Relaxed structures from a DFT study of Rh on Ge's site in GeO2 (P3121)

They can include metastable forms and reference structures, such as a clean host or a free molecule. Learned potentials proposed many of the starting structures, and made any amorphous part.

A periodic cell (Ge23O48Rh, charge +2, net moment 1 μB), relaxed in HSE06 with forces of up to 0.25 eV/Å left:
72
Lattice="-4.9875 -8.6387 0 -9.9751 0 0 0 0 -11.3487" pbc="T T T"
Ge -8.571 -6.265 -11.346
Ge -11.059 -1.931 -11.323
O -6.823 -0.404 -10.968
O -4.186 -4.772 -10.794
O -9.211 -4.729 -10.835
O -1.682 -0.391 -10.789
O -8.765 -7.35 -9.995
O -6.218 -2.968 -9.988
O -13.451 -7.236 -9.857
O -11.155 -2.966 -9.913
Ge -10.206 -4.341 -9.474
Ge -5.242 -4.337 -9.475
Ge -2.747 -0.006 -9.461
Rh -7.704 -0.215 -9.395
O -6.255 -5.658 -8.995
O -11.273 -5.634 -8.985
O -3.788 -1.315 -8.983
O -8.982 -1.183 -9.01
O -11.639 -8.283 -8.063
O -6.79 -8.22 -8.053
O -9.176 -4.105 -8.069
O -4.316 -3.911 -8.069
Ge -6.137 -6.682 -7.591
Ge -11.149 -6.61 -7.568
Ge -3.709 -2.36 -7.594
O -9.537 -6.926 -7.013
O -4.521 -6.929 -7.014
O -2.092 -2.595 -7.008
O -7.101 -2.802 -6.79
Ge -8.755 -3.239 -6.67
O -7.02 -5.936 -6.27
O -4.582 -1.659 -6.259
O -12.022 -5.987 -6.225
O -9.605 -1.848 -6.13
Ge -8.609 -6.281 -5.711
Ge -3.684 -6.219 -5.66
Ge -6.135 -1.954 -5.575
Ge -1.311 -1.882 -5.639
O -9.195 -4.557 -5.328
O -4.277 -4.672 -5.152
O -6.793 -0.399 -5.182
O -1.818 -0.306 -5.154
O -13.728 -7.256 -4.266
O -11.362 -2.981 -4.276
O -8.734 -7.175 -4.246
O -6.219 -2.959 -4.162
Ge -12.715 -8.577 -3.782
Ge -10.247 -4.197 -3.797
Ge -7.737 -8.527 -3.729
Ge -5.186 -4.286 -3.714
O -11.1 -5.636 -3.397
O -8.745 -1.245 -3.256
O -3.742 -1.235 -3.267
O -6.17 -5.616 -3.203
O -9.168 -3.856 -2.502
O -11.669 -8.182 -2.446
O -6.722 -8.19 -2.37
O -4.153 -3.869 -2.376
Ge -11.012 -6.652 -1.965
Ge -8.583 -2.323 -1.906
Ge -3.553 -2.31 -1.905
Ge -6.064 -6.676 -1.827
O -9.393 -6.895 -1.403
O -6.939 -2.614 -1.413
O -1.927 -2.566 -1.356
O -4.446 -7.02 -1.274
O -11.893 -5.953 -0.625
O -6.922 -6.002 -0.473
O -9.407 -1.737 -0.491
O -4.433 -1.657 -0.534
Ge -6.054 -1.996 -0.07
Ge -13.486 -6.258 -0.034

A periodic cell (Ge23O48Rh, charge +1), relaxed in HSE06 with forces of up to 0.25 eV/Å left:
72
Lattice="-4.9875 -8.6387 0 -9.9751 0 0 0 0 -11.3487" pbc="T T T"
Ge -13.515 -6.39 -11.297
O -6.831 -0.515 -10.997
O -9.233 -4.755 -10.867
O -4.193 -4.866 -10.761
O -1.714 -0.39 -10.827
O -8.764 -7.357 -10.003
O -11.223 -2.982 -9.979
O -6.199 -3.021 -10.011
O -13.634 -7.467 -9.888
Ge -7.717 -8.636 -9.462
Ge -10.233 -4.324 -9.522
Ge -5.215 -4.368 -9.445
Rh -7.527 -0.242 -9.364
O -11.283 -5.597 -8.958
O -3.751 -1.318 -8.974
O -6.264 -5.644 -8.924
O -8.944 -1.133 -8.733
O -11.461 -8.245 -8.094
O -6.777 -8.223 -8.056
O -9.229 -3.929 -8.14
O -4.266 -3.902 -8.068
Ge -3.635 -2.36 -7.582
Ge -6.123 -6.7 -7.541
Ge -11.064 -6.566 -7.543
Ge -8.699 -2.435 -7.475
O -9.432 -6.829 -7.057
O -7.004 -2.506 -7.125
O -4.477 -6.935 -7.033
O -2.005 -2.594 -7.031
O -11.973 -6.052 -6.178
O -6.948 -6.006 -6.169
O -4.51 -1.692 -6.231
O -9.513 -1.797 -6.101
Ge -3.648 -6.274 -5.653
Ge -8.589 -6.217 -5.652
Ge -6.137 -1.946 -5.697
Ge -1.209 -1.952 -5.622
O -9.265 -4.689 -5.174
O -4.236 -4.721 -5.163
O -6.796 -0.423 -5.192
O -1.754 -0.379 -5.15
O -6.28 -3.04 -4.353
O -13.736 -7.323 -4.271
O -8.749 -7.284 -4.29
O -11.323 -3.027 -4.262
Ge -7.713 -8.576 -3.769
Ge -10.254 -4.312 -3.782
Ge -5.226 -4.307 -3.79
Ge -7.732 -0.004 -3.779
O -11.248 -5.637 -3.264
O -3.736 -1.268 -3.29
O -6.198 -5.629 -3.231
O -8.763 -1.293 -3.239
O -11.678 -8.258 -2.436
O -6.72 -8.206 -2.393
O -9.248 -3.916 -2.421
O -4.23 -3.872 -2.428
Ge -3.551 -2.352 -1.951
Ge -11.064 -6.718 -1.915
Ge -6.063 -6.689 -1.853
Ge -8.616 -2.391 -1.902
O -6.953 -2.685 -1.453
O -9.419 -6.946 -1.408
O -1.924 -2.579 -1.397
O -4.441 -6.999 -1.309
O -4.424 -1.734 -0.557
O -11.892 -6.123 -0.493
O -6.938 -6.03 -0.496
O -9.406 -1.772 -0.473
Ge -6.048 -2.08 -0.117
Ge -8.587 -6.292 -0.025
Ge -11.077 -1.923 -0.01

A periodic cell (Ge23O48Rh, net moment 1 μB), relaxed in HSE06:
72
Lattice="-4.9875 -8.6387 0 -9.9751 0 0 0 0 -11.3487" pbc="T T T"
Ge -13.55 -6.37 -11.284
Ge -10.992 -1.977 -11.313
O -6.591 -0.327 -11.145
O -9.221 -4.776 -10.809
O -4.256 -4.841 -10.779
O -1.628 -0.432 -10.813
O -8.741 -7.41 -10.062
O -11.243 -3.075 -9.986
O -6.177 -2.884 -10.049
O -13.668 -7.462 -9.926
Rh -7.648 -0.373 -9.573
Ge -10.25 -4.4 -9.455
Ge -5.264 -4.282 -9.479
Ge -2.695 -0.02 -9.495
O -11.302 -5.706 -8.994
O -3.697 -1.345 -8.997
O -6.352 -5.527 -8.94
O -9.062 -1.216 -8.651
O -11.596 -8.431 -8.158
O -6.801 -8.167 -8.087
O -9.295 -3.991 -8.054
O -4.288 -3.883 -8.092
Ge -11.166 -6.8 -7.645
Ge -6.206 -6.62 -7.582
Ge -3.645 -2.353 -7.583
Ge -8.745 -2.452 -7.453
O -9.524 -6.946 -7.085
O -4.574 -6.875 -7.065
O -7.055 -2.653 -7.062
O -2.031 -2.601 -6.989
O -12.014 -6.172 -6.264
O -4.551 -1.664 -6.266
O -7.071 -5.985 -6.212
O -9.503 -1.898 -5.993
Ge -3.676 -6.288 -5.706
Ge -8.714 -6.247 -5.712
Ge -6.172 -1.968 -5.722
Ge -1.212 -1.963 -5.59
O -9.343 -4.72 -5.174
O -4.205 -4.717 -5.191
O -6.853 -0.453 -5.215
O -1.742 -0.368 -5.162
O -13.789 -7.336 -4.318
O -8.799 -7.309 -4.328
O -6.21 -3.003 -4.32
O -11.352 -3.014 -4.208
Ge -12.751 -8.632 -3.805
Ge -7.722 -8.559 -3.8
Ge -5.159 -4.284 -3.798
Ge -10.252 -4.287 -3.75
O -3.681 -1.289 -3.299
O -11.264 -5.591 -3.231
O -6.168 -5.578 -3.239
O -8.78 -1.251 -3.171
O -11.67 -8.218 -2.507
O -4.101 -3.897 -2.468
O -6.742 -8.157 -2.425
O -9.181 -3.89 -2.43
Ge -3.424 -2.38 -1.973
Ge -11.103 -6.698 -1.899
Ge -6.063 -6.656 -1.878
Ge -8.53 -2.379 -1.871
O -6.853 -2.64 -1.47
O -9.446 -6.91 -1.42
O -1.786 -2.567 -1.421
O -4.45 -6.975 -1.328
O -4.277 -1.784 -0.571
O -11.946 -6.05 -0.52
O -6.953 -6.01 -0.525
O -9.298 -1.806 -0.39
Ge -5.948 -1.917 -0.164
Ge -8.595 -6.291 -0.035

A periodic cell (Ge23O48Rh, charge -1, net moment 2 μB), relaxed in HSE06 with forces of up to 0.11 eV/Å left:
72
Lattice="-4.9875 -8.6387 0 -9.9751 0 0 0 0 -11.3487" pbc="T T T"
Ge -11.078 -2.022 -11.308
O -6.473 -0.19 -10.989
O -9.261 -4.782 -10.81
O -4.256 -4.774 -10.826
O -1.726 -0.476 -10.836
O -14.039 -7.603 -10.28
O -8.678 -7.345 -9.983
O -11.289 -3.114 -9.966
O -6.216 -2.903 -10.03
Ge -5.253 -4.255 -9.504
Rh -7.669 -0.075 -9.452
Ge -2.669 -0.004 -9.455
Ge -10.249 -4.404 -9.421
O -11.223 -5.745 -8.897
O -6.301 -5.534 -8.948
O -3.684 -1.311 -8.943
O -9.084 -1.031 -8.544
O -6.735 -8.165 -8.065
O -9.252 -3.896 -8.092
O -4.274 -3.87 -8.108
O -11.404 -8.485 -7.968
Ge -6.098 -6.622 -7.601
Ge -3.625 -2.358 -7.562
Ge -11.015 -6.86 -7.55
Ge -8.718 -2.34 -7.496
O -9.345 -6.86 -7.057
O -4.439 -6.829 -7.132
O -7.043 -2.63 -7.065
O -2.006 -2.63 -6.988
O -11.896 -6.17 -6.192
O -6.898 -6.005 -6.171
O -4.508 -1.704 -6.212
O -9.465 -1.942 -5.962
Ge -13.557 -6.289 -5.719
Ge -8.544 -6.233 -5.66
Ge -6.164 -1.94 -5.738
Ge -11.141 -2.034 -5.58
O -4.162 -4.737 -5.183
O -9.216 -4.735 -5.105
O -1.737 -0.459 -5.129
O -6.802 -0.44 -5.148
O -13.792 -7.365 -4.365
O -6.222 -3.009 -4.357
O -8.72 -7.329 -4.314
O -11.319 -3.106 -4.218
Ge -7.718 -8.634 -3.78
Ge -5.195 -4.305 -3.845
Ge -7.783 -0.005 -3.78
Ge -10.2 -4.346 -3.721
O -6.284 -5.563 -3.335
O -3.723 -1.316 -3.263
O -11.208 -5.654 -3.207
O -8.817 -1.265 -3.175
O -4.203 -3.912 -2.468
O -11.748 -8.229 -2.437
O -6.741 -8.18 -2.419
O -9.159 -3.906 -2.394
Ge -6.126 -6.621 -1.961
Ge -3.536 -2.411 -1.919
Ge -11.14 -6.724 -1.827
Ge -8.569 -2.364 -1.843
O -4.461 -6.77 -1.554
O -9.481 -6.954 -1.358
O -1.892 -2.628 -1.398
O -6.903 -2.509 -1.391
O -6.984 -6.005 -0.572
O -12.014 -6.033 -0.5
O -4.347 -1.783 -0.526
O -9.41 -1.836 -0.412
Ge -8.604 -6.292 -0.009
Ge -3.699 -6.344 -0.028
Ge -6.018 -1.804 -0.044

A periodic cell (Ge23O48Rh, charge -2, net moment 1 μB), relaxed in HSE06 with forces of up to 0.10 eV/Å left:
72
Lattice="-4.9875 -8.6387 0 -9.9751 0 0 0 0 -11.3487" pbc="T T T"
Ge -3.733 -6.315 -11.292
Ge -11.066 -2.028 -11.281
O -6.402 -0.023 -11.117
O -4.3 -4.688 -10.869
O -9.287 -4.781 -10.805
O -1.683 -0.462 -10.832
O -14.084 -7.444 -10.105
O -6.205 -2.767 -10.051
O -8.659 -7.338 -10.001
O -11.277 -3.11 -9.938
Rh -7.796 -0.343 -9.626
Ge -7.622 -8.612 -9.461
Ge -5.279 -4.157 -9.543
Ge -10.252 -4.417 -9.386
O -6.343 -5.422 -8.961
O -11.269 -5.72 -8.888
O -3.621 -1.296 -8.944
O -9.215 -1.049 -8.416
O -11.494 -8.536 -8.065
O -6.738 -8.09 -8.073
O -9.214 -3.942 -8.084
O -4.298 -3.82 -8.127
Ge -11.096 -6.954 -7.632
Ge -6.118 -6.533 -7.634
Ge -3.618 -2.334 -7.561
Ge -8.735 -2.36 -7.467
O -9.413 -6.911 -7.1
O -4.481 -6.754 -7.131
O -7.047 -2.664 -7.056
O -2.021 -2.661 -6.949
O -11.904 -6.223 -6.217
O -6.971 -5.971 -6.207
O -4.513 -1.661 -6.226
O -9.45 -2.107 -5.875
Ge -6.167 -1.937 -5.758
Ge -13.556 -6.286 -5.731
Ge -8.614 -6.278 -5.713
Ge -11.132 -2.099 -5.542
O -4.127 -4.729 -5.162
O -6.838 -0.459 -5.157
O -9.272 -4.814 -5.064
O -1.672 -0.497 -5.107
O -13.823 -7.373 -4.383
O -8.725 -7.4 -4.375
O -6.188 -2.997 -4.364
O -11.353 -3.16 -4.173
Ge -5.179 -4.302 -3.842
Ge -7.816 -0.012 -3.795
Ge -2.704 -0.015 -3.796
Ge -10.232 -4.404 -3.672
O -6.264 -5.567 -3.342
O -3.678 -1.35 -3.281
O -8.851 -1.261 -3.165
O -11.242 -5.685 -3.123
O -11.762 -8.253 -2.47
O -4.203 -3.918 -2.452
O -6.746 -8.166 -2.424
O -9.148 -3.911 -2.389
Ge -6.119 -6.613 -1.951
Ge -3.525 -2.421 -1.909
Ge -8.563 -2.365 -1.84
Ge -11.19 -6.788 -1.741
O -4.474 -6.777 -1.495
O -9.497 -6.954 -1.362
O -1.885 -2.643 -1.365
O -6.895 -2.475 -1.398
O -7.016 -5.97 -0.601
O -4.334 -1.739 -0.551
O -12.059 -6.003 -0.473
O -9.402 -1.825 -0.405
Ge -6.021 -1.654 -0.082
Ge -8.626 -6.28 -0.021

A periodic cell (Ge23O48Rh, charge -3), relaxed in HSE06 with forces of up to 0.14 eV/Å left:
72
Lattice="-4.9875 -8.6387 0 -9.9751 0 0 0 0 -11.3487" pbc="T T T"
Ge -13.573 -6.365 -11.26
Ge -6.185 -1.77 -11.206
O -4.274 -4.772 -10.895
O -1.803 -0.339 -10.92
O -9.2 -4.625 -10.85
O -6.621 -0.212 -10.644
O -8.716 -7.249 -10.011
O -11.212 -2.91 -9.99
O -13.756 -7.391 -9.932
O -6.192 -2.974 -9.933
Ge -7.73 -8.587 -9.51
Ge -5.193 -4.316 -9.506
Ge -10.157 -4.188 -9.416
O -8.684 -1.629 -9.154
O -11.275 -5.431 -9.027
O -3.732 -1.275 -8.995
Rh -12.514 -8.599 -8.886
O -6.239 -5.591 -8.945
O -6.711 -8.213 -8.158
O -4.153 -3.909 -8.169
O -9.19 -3.972 -8.018
Ge -11.253 -6.822 -7.916
Ge -6.124 -6.676 -7.59
Ge -8.37 -2.407 -7.617
Ge -3.611 -2.355 -7.619
O -7.131 -0.926 -7.283
O -9.569 -6.955 -7.224
O -1.979 -2.582 -7.085
O -4.519 -6.942 -7.011
O -7.046 -3.24 -6.723
O -11.936 -6.093 -6.362
O -9.409 -1.778 -6.25
O -4.519 -1.733 -6.298
O -7.057 -6.16 -6.23
Ge -6.231 -1.903 -5.877
Ge -8.75 -6.328 -5.844
Ge -13.516 -6.275 -5.724
Ge -11.024 -1.973 -5.744
O -9.261 -4.802 -5.185
O -4.168 -4.742 -5.18
O -1.713 -0.452 -5.187
O -6.456 -0.405 -4.924
O -8.791 -7.377 -4.429
O -13.646 -7.337 -4.337
O -11.215 -3.021 -4.346
O -6.121 -2.867 -4.305
Ge -7.718 -8.612 -3.858
Ge -5.193 -4.223 -3.862
Ge -12.617 -8.621 -3.766
Ge -10.197 -4.323 -3.817
O -11.23 -5.605 -3.259
O -6.196 -5.544 -3.304
O -8.687 -1.287 -3.306
O -3.725 -1.247 -3.238
O -6.73 -8.122 -2.503
O -9.192 -3.867 -2.457
O -4.205 -3.862 -2.457
O -11.784 -8.167 -2.296
Ge -6.068 -6.614 -1.937
Ge -8.592 -2.32 -1.911
Ge -3.675 -2.321 -1.867
Ge -11.133 -6.629 -1.846
O -4.462 -6.896 -1.375
O -9.47 -6.83 -1.379
O -2.034 -2.564 -1.343
O -7.01 -2.506 -1.243
O -9.535 -1.587 -0.661
O -6.974 -5.968 -0.586
O -11.988 -5.927 -0.527
O -4.548 -1.66 -0.523
Ge -8.604 -6.162 -0.02
Ge -1.128 -1.879 -0.018

A periodic cell (Ge23O48Rh, charge +5), relaxed in HSE06 with forces of up to 0.17 eV/Å left:
72
Lattice="-4.9875 -8.6387 0 -9.9751 0 0 0 0 -11.3487" pbc="T T T"
Ge -8.668 -6.276 -11.312
Ge -10.975 -1.961 -11.328
O -4.631 -4.254 -11.123
O -1.675 -0.413 -10.917
O -9.21 -4.711 -10.797
O -12.975 -8.18 -10.409
O -14.066 -7.451 -10.24
O -8.72 -7.342 -9.932
O -6.269 -2.824 -9.866
O -11.03 -2.873 -9.837
Ge -2.712 -0.048 -9.566
Ge -10.144 -4.298 -9.405
Ge -5.298 -4.193 -9.353
O -6.084 -5.695 -9.073
O -3.672 -1.39 -9.05
O -11.236 -5.589 -8.938
Rh -13.528 -8.301 -8.626
O -6.609 -8.28 -8.214
O -4.134 -3.954 -8.129
O -9.152 -1.079 -8.146
O -11.807 -8.145 -8.05
O -9.057 -4.123 -8.036
Ge -6.14 -6.72 -7.68
Ge -3.546 -2.372 -7.625
Ge -11.028 -6.58 -7.547
O -4.344 -7.048 -7.228
O -9.426 -6.988 -7.051
O -1.936 -2.646 -7.047
O -6.931 -2.946 -6.668
Ge -8.596 -3.355 -6.581
O -6.897 -6.046 -6.283
O -4.444 -1.67 -6.314
O -11.902 -5.969 -6.183
O -9.456 -1.942 -6.043
Ge -8.519 -6.371 -5.715
Ge -13.485 -6.357 -5.644
Ge -5.968 -1.957 -5.564
Ge -1.198 -1.973 -5.64
O -9.071 -4.652 -5.296
O -4.277 -4.868 -5.214
O -1.674 -0.36 -5.239
O -6.651 -0.426 -5.122
O -13.763 -7.498 -4.397
O -8.652 -7.269 -4.268
O -11.297 -3.073 -4.285
O -5.918 -2.887 -4.082
Ge -7.623 -8.613 -3.84
Ge -5.206 -4.415 -3.819
Ge -10.212 -4.315 -3.787
Ge -7.678 -0.08 -3.748
O -11.09 -5.763 -3.478
O -3.591 -1.375 -3.433
O -6.331 -5.594 -3.287
O -8.585 -1.481 -3.281
O -6.701 -8.269 -2.414
O -9.207 -4.005 -2.432
O -4.05 -3.996 -2.369
O -11.874 -8.155 -2.308
Ge -3.443 -2.236 -1.966
Ge -6.239 -6.683 -1.905
Ge -11.126 -6.635 -1.946
Ge -8.53 -2.495 -1.872
O -4.545 -6.665 -1.453
O -6.917 -2.965 -1.39
O -9.584 -6.964 -1.268
O -1.935 -2.697 -1.28
Ge -3.73 -5.223 -1.015
O -12.056 -5.626 -0.799
O -4.53 -1.637 -0.739
O -7.048 -6.034 -0.534
O -9.338 -1.758 -0.522
Ge -5.766 -2.698 -0.177

A periodic cell (Ge23O48Rh, charge +5), relaxed in HSE06 with forces of up to 0.35 eV/Å left:
72
Lattice="-4.9875 -8.6387 0 -9.9751 0 0 0 0 -11.3487" pbc="T T T"
Ge -8.588 -6.309 -11.259
Ge -10.936 -2.122 -11.34
O -4.595 -4.221 -11.119
O -1.559 -0.534 -10.932
O -12.725 -8.039 -10.73
O -9.209 -4.784 -10.738
O -13.635 -7.636 -10.086
O -11.218 -3.121 -9.929
O -6.184 -2.743 -9.875
O -8.455 -7.336 -9.845
Ge -2.504 -0.098 -9.56
Ge -10.258 -4.472 -9.402
Ge -5.268 -4.152 -9.359
O -6.114 -5.612 -9.055
O -11.286 -5.845 -9.018
O -9.215 -1.417 -8.99
O -3.562 -1.299 -8.939
O -6.204 -8.279 -8.3
O -4.111 -3.924 -8.126
Rh -8.988 -0.019 -8.126
O -9.208 -4.21 -8.013
O -12.236 -8.287 -7.699
Ge -6.138 -6.621 -7.651
Ge -11.259 -6.767 -7.556
Ge -3.548 -2.359 -7.568
O -9.643 -7.128 -7.025
O -4.485 -6.94 -7.033
O -1.941 -2.629 -6.991
Ge -8.663 -3.316 -6.668
O -6.992 -2.918 -6.696
O -7.122 -6.03 -6.388
O -9.455 -1.783 -6.283
O -4.499 -1.673 -6.295
O -11.994 -5.919 -6.224
Ge -8.722 -6.365 -5.785
Ge -1.151 -1.875 -5.655
Ge -13.547 -6.283 -5.573
Ge -6.036 -1.933 -5.562
O -9.162 -4.61 -5.35
O -1.68 -0.27 -5.28
O -4.29 -4.769 -5.154
O -6.649 -0.393 -5.065
O -13.744 -7.423 -4.304
O -8.708 -7.219 -4.291
O -11.156 -2.922 -4.266
O -6.02 -2.858 -4.078
Ge -7.649 -8.542 -3.879
Ge -10.172 -4.254 -3.793
Ge -5.245 -4.346 -3.777
Ge -7.662 -0.016 -3.691
O -3.563 -1.35 -3.478
O -11.071 -5.684 -3.445
O -6.325 -5.58 -3.286
O -8.581 -1.412 -3.216
O -9.116 -4.007 -2.464
O -6.727 -8.231 -2.44
O -4.063 -3.944 -2.36
O -11.818 -8.099 -2.271
Ge -3.39 -2.201 -2.006
Ge -6.209 -6.667 -1.915
Ge -11.067 -6.578 -1.919
Ge -8.461 -2.502 -1.869
O -4.519 -6.643 -1.435
O -6.832 -2.94 -1.406
O -1.875 -2.714 -1.375
O -9.567 -6.988 -1.182
Ge -3.71 -5.191 -1.022
O -12.034 -5.573 -0.791
O -4.441 -1.595 -0.747
O -7 -6.018 -0.535
O -9.277 -1.911 -0.454
Ge -5.69 -2.645 -0.19

A periodic cell (Ge23O48Rh, charge -1), relaxed in HSE06:
72
Lattice="-4.9875 -8.6387 0 -9.9751 0 0 0 0 -11.3487" pbc="T T T"
Ge -13.582 -6.4 -11.24
Ge -10.914 -1.985 -11.242
O -6.359 -0.171 -11.124
O -4.293 -4.847 -10.781
O -1.562 -0.437 -10.782
O -9.183 -4.768 -10.733
O -8.673 -7.409 -10.062
O -6.167 -2.817 -10.074
O -13.749 -7.534 -9.958
O -11.244 -3.134 -9.984
Rh -7.775 -0.537 -9.748
Ge -5.291 -4.232 -9.501
Ge -2.642 -0.019 -9.48
Ge -10.25 -4.44 -9.385
O -11.299 -5.767 -9.016
O -3.629 -1.352 -8.991
O -6.394 -5.46 -8.93
O -9.216 -1.294 -8.635
O -11.717 -8.544 -8.237
O -6.801 -8.128 -8.06
O -4.304 -3.86 -8.105
O -9.352 -4.031 -7.953
Ge -11.229 -6.967 -7.74
Ge -6.248 -6.561 -7.579
Ge -3.648 -2.347 -7.571
Ge -8.792 -2.437 -7.443
O -9.58 -7.007 -7.11
O -4.622 -6.818 -7.062
O -7.106 -2.699 -7.021
O -2.062 -2.632 -6.919
O -12.012 -6.255 -6.326
O -4.587 -1.628 -6.296
O -7.151 -5.974 -6.212
O -9.501 -1.934 -5.92
Ge -8.801 -6.273 -5.741
Ge -3.655 -6.288 -5.736
Ge -6.197 -1.966 -5.736
Ge -1.208 -1.976 -5.55
O -4.136 -4.704 -5.192
O -6.871 -0.465 -5.192
O -9.382 -4.755 -5.123
O -1.752 -0.377 -5.146
O -8.844 -7.34 -4.352
O -13.8 -7.329 -4.338
O -6.14 -2.981 -4.316
O -11.335 -3 -4.143
Ge -12.758 -8.606 -3.791
Ge -7.737 -8.547 -3.796
Ge -5.082 -4.255 -3.8
Ge -10.228 -4.268 -3.68
O -6.13 -5.52 -3.245
O -3.651 -1.286 -3.246
O -11.257 -5.538 -3.13
O -8.783 -1.196 -3.09
O -11.651 -8.178 -2.528
O -3.998 -3.896 -2.481
O -6.757 -8.096 -2.437
O -9.119 -3.836 -2.392
Ge -6.051 -6.608 -1.89
Ge -3.33 -2.39 -1.937
Ge -11.116 -6.69 -1.825
Ge -8.452 -2.335 -1.815
O -6.769 -2.543 -1.451
O -9.442 -6.864 -1.394
O -1.675 -2.523 -1.395
O -4.445 -6.944 -1.348
O -11.984 -6.026 -0.482
O -6.952 -5.957 -0.547
O -4.167 -1.842 -0.52
O -9.199 -1.782 -0.291
Ge -5.859 -1.768 -0.142
Ge -8.575 -6.267 -0.01

A periodic cell (Ge23O48Rh, charge +1, net moment 2 μB), relaxed in HSE06 with forces of up to 0.16 eV/Å left:
72
Lattice="-4.9875 -8.6387 0 -9.9751 0 0 0 0 -11.3487" pbc="T T T"
Ge -11.058 -1.992 -11.317
O -6.69 -0.329 -11.015
O -9.21 -4.756 -10.814
O -4.249 -4.723 -10.83
O -1.658 -0.442 -10.794
O -8.738 -7.376 -10.012
O -13.568 -7.27 -9.968
O -11.238 -3.071 -9.955
O -6.194 -2.901 -9.988
Ge -10.228 -4.39 -9.456
Ge -5.236 -4.279 -9.457
Rh -7.709 -0.185 -9.509
Ge -2.703 -0.008 -9.467
O -11.237 -5.733 -8.982
O -6.268 -5.579 -8.959
O -3.738 -1.302 -8.949
O -8.839 -1.402 -8.775
O -6.717 -8.196 -8.099
O -4.247 -3.888 -8.086
O -11.737 -8.366 -8.026
O -9.268 -4.017 -8.04
Ge -11.124 -6.723 -7.563
Ge -6.139 -6.646 -7.578
Ge -3.624 -2.353 -7.565
Ge -8.664 -2.534 -7.389
O -4.498 -6.883 -7.063
O -9.496 -6.98 -7.038
O -6.992 -2.683 -6.989
O -1.991 -2.588 -7.024
O -11.983 -6.077 -6.211
O -7.012 -6.009 -6.216
O -4.502 -1.694 -6.214
O -9.489 -1.792 -6.072
Ge -8.642 -6.269 -5.684
Ge -3.653 -6.269 -5.671
Ge -6.116 -1.969 -5.647
Ge -1.189 -1.948 -5.618
O -9.259 -4.715 -5.197
O -4.231 -4.718 -5.152
O -6.785 -0.438 -5.175
O -1.754 -0.379 -5.157
O -13.756 -7.336 -4.304
O -8.76 -7.305 -4.29
O -11.292 -3.019 -4.254
O -6.222 -2.999 -4.253
Ge -12.728 -8.635 -3.783
Ge -7.728 -8.603 -3.782
Ge -10.215 -4.302 -3.793
Ge -5.199 -4.313 -3.761
O -11.216 -5.632 -3.309
O -6.221 -5.62 -3.257
O -3.716 -1.318 -3.298
O -8.768 -1.276 -3.212
O -11.707 -8.218 -2.432
O -6.748 -8.216 -2.397
O -9.204 -3.907 -2.428
O -4.193 -3.911 -2.391
Ge -11.074 -6.681 -1.934
Ge -6.11 -6.687 -1.889
Ge -8.593 -2.378 -1.881
Ge -3.526 -2.374 -1.933
O -9.447 -6.928 -1.387
O -4.471 -6.95 -1.36
O -6.928 -2.607 -1.408
O -1.901 -2.606 -1.377
O -11.932 -5.978 -0.58
O -4.381 -1.694 -0.559
O -6.951 -6.034 -0.512
O -9.388 -1.785 -0.437
Ge -3.587 -6.214 -0.068
Ge -6.014 -1.96 -0.095
Ge -8.594 -6.286 -0.013

A periodic cell (Ge23O48Rh, charge +1), relaxed in HSE06 with forces of up to 0.11 eV/Å left:
72
Lattice="-4.9875 -8.6387 0 -9.9751 0 0 0 0 -11.3487" pbc="T T T"
Ge -13.547 -6.357 -11.313
O -6.802 -0.483 -11.008
O -4.232 -4.835 -10.786
O -9.212 -4.747 -10.848
O -1.711 -0.399 -10.826
O -8.762 -7.361 -9.997
O -11.238 -3.006 -9.995
O -6.21 -3.004 -9.993
O -13.647 -7.42 -9.886
Ge -10.229 -4.325 -9.512
Ge -2.726 -0.002 -9.463
Ge -5.224 -4.352 -9.437
Rh -7.538 -0.198 -9.397
O -11.253 -5.62 -8.956
O -3.752 -1.315 -8.964
O -6.267 -5.63 -8.914
O -8.923 -1.178 -8.809
O -6.758 -8.227 -8.067
O -9.244 -3.918 -8.122
O -4.245 -3.908 -8.075
O -11.532 -8.24 -8.046
Ge -3.627 -2.364 -7.577
Ge -6.118 -6.702 -7.543
Ge -11.064 -6.574 -7.527
Ge -8.672 -2.425 -7.49
O -6.99 -2.526 -7.107
O -9.439 -6.862 -7.033
O -4.473 -6.939 -7.036
O -1.994 -2.6 -7.035
O -11.976 -6.019 -6.178
O -6.948 -6.017 -6.17
O -4.497 -1.697 -6.223
O -9.499 -1.74 -6.145
Ge -3.647 -6.272 -5.657
Ge -6.123 -1.949 -5.684
Ge -8.583 -6.235 -5.641
Ge -1.181 -1.945 -5.643
O -9.25 -4.705 -5.162
O -4.247 -4.725 -5.162
O -6.773 -0.421 -5.181
O -1.75 -0.384 -5.155
O -13.734 -7.328 -4.28
O -8.744 -7.301 -4.28
O -11.281 -3.013 -4.277
O -6.274 -3.037 -4.336
Ge -7.715 -8.604 -3.775
Ge -10.243 -4.314 -3.779
Ge -5.228 -4.316 -3.784
Ge -7.729 -0.004 -3.781
O -11.255 -5.624 -3.26
O -8.751 -1.304 -3.25
O -3.742 -1.293 -3.297
O -6.209 -5.636 -3.235
O -11.692 -8.245 -2.431
O -6.725 -8.227 -2.396
O -9.241 -3.919 -2.414
O -4.222 -3.893 -2.423
Ge -11.08 -6.705 -1.909
Ge -6.083 -6.704 -1.863
Ge -8.612 -2.39 -1.901
Ge -3.555 -2.366 -1.947
O -9.443 -6.942 -1.389
O -6.952 -2.681 -1.438
O -1.925 -2.581 -1.404
O -4.463 -7.011 -1.308
O -4.426 -1.739 -0.557
O -11.921 -6.101 -0.499
O -6.951 -6.041 -0.505
O -9.41 -1.761 -0.482
Ge -6.049 -2.072 -0.103
Ge -8.595 -6.29 -0.016
Ge -11.077 -1.931 -0.014
